DFT results

Within PET-MAD-S 1.6 (machine-learned potential), CaMg2SeS2 (space group Immm) is found to have a polycrystalline shear wave velocity of 3.782 km s⁻¹ and a θ_D^el of 454.8 K. hexagonal AgPtMg4Ge2 (space group P-6m2) was studied in PET-OMat-S (machine-learned potential), where its VRH shear modulus G equals 27.49 GPa, its aggregate Young's modulus Y (VRH) equals 72.82 GPa, its C11 equals 119.7 GPa, its C12 equals 82.41 GPa, its C13 equals 28.48 GPa and its C33 equals 115.0 GPa. hexagonal MoHfP (space group P-62m) (keeping the HfTiP lattice) was studied in r²SCAN, where its average nearest-neighbour interatomic distance equals 2.592 Å and its average nearest-neighbor distance at the 12-coordinate Mo site equals 2.831 Å. Within LDA, monoclinic BiHgOSe (space group C2) is found to have a calculated band-gap energy of 0.92 eV. hexagonal InTi6Ge (space group P-6m2) was studied in HSE06, where its formation energy per atom equals -0.28 eV/atom. Within GAM, rhombohedral ordered Mg0.25Cd0.5Zn0.25S (space group R3m) is found to have a m_e* of 0.20 m_0. Within HSE06+D3(BJ), CaThIBr5 (space group P1) is found to have a m_e* of 0.84 m_0. In the lab, LuAsO4 (I41/amd) shows a volume of 12.53 Å³/atom (diffraction). scheelite-type LuAsO4 was studied in PBEsol, where its atomic volume equals 11.1 Å³/atom. Measurements on unstrained AlN (P63mc) find a volume of 10.43 Å³/atom (diffraction). Within LDA, AlN (space group F-43m) (-1.5% uniaxial strain along [111]) is found to have an atomic volume of 10.2 Å³/atom. 1T-TiS2 (-2% strain applied along the [11-20] axis) was studied in r2SCAN+D3(BJ), where its density of states within about 0.2 eV of the Fermi energy equals 0.087 states/eV per atom, its total energy per atom referenced to zero strain equals 3.587 meV per atom and its uniaxial stress (tension positive) equals -2.953 GPa. Within PBEsol, hexagonal NiZrP (space group P63/mmc) is found to have an e-ph resistivity at 300 K (I ∥ ab) of 41.11 μΩ·cm, a phonon contribution to the c-axis resistivity at 300 K of 31.66 μΩ·cm, an EPC constant λ of 0.551 and an electron mean free path at 300 K of 3.581 nm. Within HSE06+D3(BJ), triclinic NS2O (space group P-1) (at a pressure of 8 GPa) (remark: without LO-TO splitting) is found to have a highest-frequency Γ mode without LO–TO splitting of 1246 cm⁻¹. Within HSE06, PbMgSnHgTe4 (space group P2/m) is found to have a formation energy per atom of -0.39 eV/atom. orthorhombic CdSb2 (space group Pna21) was studied in GAM, where its atomic volume equals 39.5 Å³/atom. tetragonal NiMo2W (space group I4/mmm) was studied in r²SCAN, where its volumetric mass density equals 12.42 g/cc, its average nearest-neighbour interatomic distance equals 2.692 Å, its unit-cell edge length a equals 4.043 Å, its lattice constant c equals 7.109 Å and its average nearest-neighbor distance at the 12-coordinate Mo site equals 2.747 Å. Within optPBE-vdW, orthorhombic SrN6 (space group Fddd) is found to have an atomic volume of 15.3 Å³/atom. Within HLE16, rhombohedral ordered Ga0.375Al0.625Sb (space group R3m) is found to have a m_e* of 0.05 m_0. Within PET-MAD-S 1.6 (machine-learned potential), CuGaSiSe4 (space group I-4) is found to have a lowest q = 0 optical phonon frequency ν_opt (minus sign if imaginary) of 72.16 cm⁻¹, a κ_l,avg (300 K) of 6.821 W/m-K, a κ_L perpendicular to c at 300 K of 6.261 W/m-K, a κ_L along the c axis at 300 K of 7.941 W/m-K and an average κ_L at 300 K (isotopically pure) of 6.931 W/m-K. hexagonal ZnNaAs (space group P63mc) was studied in QSGW (remark: doubtful: the step to a band edge, which was taken from another method's bands, may not hold here), where its calculated band-gap energy equals 1.15 eV. Within rVV10, monoclinic ordered Sb2STe0.5Se1.5 (space group Pm) is found to have a formation energy per atom of -0.28 eV/atom. HfNi2B2 (space group I4/mmm) was studied in SevenNet-l3i5 (machine-learned potential), where its atomic volume equals 10.4 Å³/atom. Within EAM (force field), CoAuCu (space group P3m1) (+1% biaxial strain in the (11-20) plane) is found to have a total energy per atom referenced to zero strain of 1.734 meV per atom and a mean biaxial stress (tension positive) of 2.046 GPa. hexagonal MgPd2Zr (space group P63/mmc) was studied in PET-OMAD-S (machine-learned potential), where its lowest q = 0 optical phonon frequency ν_opt (minus sign if imaginary) equals 70.92 cm⁻¹. Sr2Ag2S2Se (space group C2/m) was studied in PBEsol (remark: doubtful), where its direction-averaged optical dielectric constant equals 7.421 and its long-wavelength refractive index n_∞ averaged over polarisation directions equals 2.724.